crystal & theory & directionally averaged hole effective mass (harmonic mean) [m_e] & polycrystalline shear modulus in the Voigt-Reuss-Hill approximation [GPa] & Hill Young's modulus E$_{H}$ [GPa] & stiffness matrix element C11 [GPa] & stiffness matrix element C12 [GPa] & expt. \\
\hline
fluorite-type strontium difluoride & PBEsol & 2.115 & 34.49 & 89.58 & 126.1 & 48.23 & shear modulus = 35 GPa (cubic, 293 K, polycrystal average from single-crystal data), Young's modulus = 88 GPa (298 K), C11 = 128.2 GPa (fluorite, single crystal, 77 K, ultrasonic), C12 = 44.6 GPa (at room temperature, on a single crystal) \\